Task: estimate the HSE06 result for Li5Pt (P4/mmm).
Answer: calculated bandgap 0.00 eV

Q: What does HISS give for LaCuAs (P63/mmc)?
A: The calculated bandgap is 0.00 eV.

Q: What does PBEsol give for CaIr2SiSn (I4mm)?
A: The calculated bandgap is 0.00 eV.

Q: What does HSE06 give for YTaGa (P4/nmm)?
A: The calculated bandgap is 0.00 eV.

Task: estimate the HSE06 result for Ga4AlP4As (Imm2) (+0.8% biaxial strain in the (010) plane).
Answer: calculated bandgap 2.10 eV

Q: What does HSE06 give for LiZn2GaS4 (I-42m)?
A: The calculated bandgap is 3.68 eV.

Q: What does HSE06 give for Ni6GeSi2 (P-6)?
A: The calculated bandgap is 0.00 eV.

Q: What does M06 give for LaInO3 (P63/mmc)?
A: The calculated bandgap is 3.98 eV.

Task: estimate the r²SCAN result for Li2Ni3Si (R-3m).
Answer: calculated bandgap 0.00 eV

Q: What does SCAN+rVV10 give for ordered Sc0.5Ga0.5N (Pmc21)?
A: The calculated bandgap is 2.79 eV.

Task: estimate the HSE06 result for La2Rh (R-3m) (-1.6% biaxial strain in the (0001) plane).
Answer: calculated bandgap 0.00 eV

Experiment gives InN (P63mc) a band gap of 0.7 eV (photoluminescence).
Q: What does HSE06 give for wurtzite InN (P63mc)?
A: The calculated bandgap is 0.70 eV.

Task: estimate the M11 result for Ga6Se5S (P3m1) (+2.4% uniaxial strain along [1-100]).
Answer: calculated bandgap 5.89 eV

Q: What does HISS give for ordered Ge0.25Si0.75O2 (P-4)?
A: The calculated bandgap is 8.22 eV.

Q: What does GW (G₀W₀@HSE06) give for AgCuAl2Te4 (I-4)?
A: The calculated bandgap is 2.29 eV.

Q: What does M06 give for BaHfS3 (Cmmm)?
A: The calculated bandgap is 2.46 eV.

Q: What does vdW-DF-cx give for Ta4Nb4MnFe (Cmmm) (+2.4% uniaxial strain along [010], other dimensions held)?
A: The calculated bandgap is 0.00 eV.

Task: estimate the r²SCAN result for Nb2V3Fe (R-3m) (-3% biaxial strain in the (0001) plane).
Answer: calculated bandgap 0.00 eV

Q: What does rVV10 give for ordered In0.5Ga0.5As0.75Sb0.25 (Cmm2)?
A: The calculated bandgap is 0.00 eV.

Task: estimate the HSE06 result for BeCdZn2S4 (R3m) (-3% biaxial strain in the (0001) plane).
Answer: calculated bandgap 2.61 eV

Q: What does PBEsol give for Be2Ge2PBi3 (C2)?
A: The calculated bandgap is 0.00 eV.

Task: estimate the PBEsol result for ordered MgTe0.5S0.25Se0.25 (Pmm2).
Answer: calculated bandgap 1.71 eV

Task: estimate the mBEEF result for HgGa2Se2 (R-3m).
Answer: calculated bandgap 1.72 eV

Q: What does HSE06 give for CaCdCu4 (F-43m)?
A: The calculated bandgap is 0.00 eV.

Q: What does HSE06 give for Zr4AlC2As (P-6m2) (on the lattice of Zr4SnC2As)?
A: The calculated bandgap is 0.00 eV.

Q: What does HSE06 give for ordered ZnS0.375Se0.625 (R3m)?
A: The calculated bandgap is 2.43 eV.

Task: estimate the HISS result for Ga2Al4N3As3 (Cm) (+0.8% uniaxial strain along [100]) (remark: doubtful).
Answer: calculated bandgap 0.55 eV

Q: What does LC-ωPBE give for PbSiO3 (Pm-3m) (-4.5% biaxial strain in the (001) plane, other dimensions held)?
A: The calculated bandgap is 8.38 eV.

Task: estimate the HSE06 result for InGa2B2P5 (R3m).
Answer: calculated bandgap 0.77 eV

Measurements on BaAg2SiSe4 (tetragonal, I-42m) find a band gap of 1.83 eV.
Task: estimate the mTASK result for BaAg2SiSe4 (I222).
Answer: calculated bandgap 1.65 eV

Experimentally, unstrained AlAs (F-43m) has a band gap of 2.17 eV (298 K).
Task: estimate the evGW0@r²SCAN result for zinc-blende AlAs (F-43m) (+1.5% biaxial strain in the (110) plane).
Answer: calculated bandgap 2.15 eV

Q: What does PBEsol give for Mg2Zn3CdS2Se4 (P1) (-4.5% biaxial strain in the (100) plane, other dimensions held)?
A: The calculated bandgap is 1.90 eV.